Simulation summary

Calculations on CoSBr in Pmmn (on the lattice of RhSBr) with optB88-vdW yield a calculated energy band gap of 0.00 eV.
With DFT-PBEsol, we obtain for NiAg in R-3m an a-axis lattice constant of 2.690 Å, a unit-cell parameter c of 12.96 Å, a theoretical density of 10.22 g/cc, a ⟨d_NN⟩ of 2.660 Å, a shortest bond length from Ni to its first coordination sphere of 2.660 Å and a maximum distance from Ni to its first-shell neighbors of 2.690 Å.
With DFT-PBE, we obtain for ordered Hf₀.₅Zr₀.₅O₂ in P-4m2 (+3% uniaxial strain along [110]) an electron effective mass m* of 0.83 m_0.
With PET-OMAD-S (machine-learned potential), we obtain for Sn₂SbBr in P-6m2 a G_VRH of 10.02 GPa, a VRH Young's modulus of 27.54 GPa, an elastic tensor component C11 of 43.07 GPa, an elastic tensor component C12 of 29.70 GPa, an elastic tensor component C13 of 33.24 GPa and an elastic tensor component C33 of 56.36 GPa.
Calculations on ordered Sn₀.₂Ge₀.₈O in I4/mmm with MACE-MPA-0 (machine-learned potential) (remark: doubtful: it relaxed to a cell whose proportions differ from the given one's by over 8%) yield a formation enthalpy of -1.03 eV atom⁻¹.
With DFT-r2SCAN, we obtain for α2-Ti₃Ga (-1.5% uniaxial strain along [11-20]) a frequency of the lowest Γ-point optical mode (negative values denote imaginary frequencies) of 141.8 cm-1.
Calculations on FeCoNi in Imm2 with WC (remark: doubtful: it includes the strain energy of another functional's geometry) yield a formation enthalpy of 0.01 eV atom⁻¹.
With DFT-PBEsol, we obtain for Hf2TiVN4 in P4mm (-3.6% uniaxial strain along [100]) an average volume per atom of 10.1 Å^3/atom.
With DFT-PBE, we obtain for zinc-blende ZnS in F-43m (at 4 GPa) (remark: without LO-TO splitting) a highest optical phonon frequency at Γ of 287 cm-1. Experimentally, ZnS (F-43m) at ambient pressure has a highest zone-centre phonon of 278 cm⁻¹ (at 16 K, by Raman scattering).
Calculations on Zn4Se3Te in P3m1 with PBEsol+D3(BJ) yield a calculated energy band gap of 0.59 eV.
Calculations on Cd₃HgSTe₃ in Pm (+0.5% biaxial strain in the (100) plane) with RPBE yield an energy relative to the unstrained structure of 0.403 meV atom⁻¹ and an avg. in-plane stress (+ = tension) of 0.351 GPa.
With DFT-PBEsol, we obtain for ordered In₀.₄Ga₀.₆As in R3m an average volume per atom of 24.9 Å^3/atom.
Calculations on CaIn₂ in P6₃/mmc (+1.2% biaxial strain in the (0001) plane) with DFT-r2SCAN yield a mean density of states in a window of roughly ±0.2 eV centred on E_F of 0.137 states/eV per atom, an energy relative to the unstrained structure of 2.838 meV atom⁻¹ and an avg. in-plane stress (+ = tension) of 1.378 GPa.
With rVV10, we obtain for SbB₃P₄ in Amm2 a formation enthalpy of 0.57 eV atom⁻¹.
With DFT (LDA), we obtain for ordered Zn₀.₅Hg₀.₅I₂ in P-4m2 (-1.6% uniaxial strain along [100]) an average volume per atom of 35.7 Å^3/atom.
With DFT-PBE, we obtain for SrZn₃O₄ in R-3m a hole conductivity effective mass (directional harmonic mean) of 1.176 m_0.
With DFT-r2SCAN, we obtain for ordered Ta₀.₅Nb₀.₅C in R-3m (at 6 GPa) a mean density of states in a window of roughly ±0.2 eV centred on E_F of 0.319 states/eV per atom and an average electron speed at the Fermi level of 7.971 10⁵ m/s.
Calculations on an atomically thin sheet of CdF₂ (+2% biaxial strain in its plane) with DFT-r2SCAN yield an ionisation energy of 8.97 eV.
Calculations on InAlPAs in R3m (+2.25% shear strain between [1-100] and [0001]) with DFT-PBE (remark: without LO-TO splitting) yield a highest optical phonon frequency at Γ of 367 cm-1.
With r²SCAN+rVV10, we obtain for MoReS₄ in P-3m1 (at 2 GPa) a mean density of states in a window of roughly ±0.4 eV centred on E_F of 0.416 states/eV per atom.
With DFT-PBE, we obtain for Sr₂F₃Cl in R3m (at 2 GPa) a calculated minimum direct band gap of 6.067 eV.
Calculations on Li₂NiTiS₄ in P2/m (-2% uniaxial strain along [001]) with DFT-PBEsol yield an a-axis lattice constant of 5.952 Å, a cell parameter along the b axis of 3.399 Å, a unit-cell parameter c of 5.953 Å, a theoretical density of 3.430 g/cc, a ⟨d_NN⟩ of 2.398 Å and a shortest bond length from Li to its first coordination sphere of 2.492 Å.
With DFT-PBEsol, we obtain for GaAl₇As₄Sb₄ in Cm (+3% biaxial strain in the (100) plane, other dimensions held) (remark: doubtful: the gap is so narrow that the bands may be inverted) a hole conductivity effective mass (directional harmonic mean) of 0.137 m_0.
Calculations on an atomically thin sheet of AlSe (-0.75% uniaxial strain along a shortest lattice vector) with DFT (LDA) yield a conduction band minimum below the vacuum level of 3.56 eV.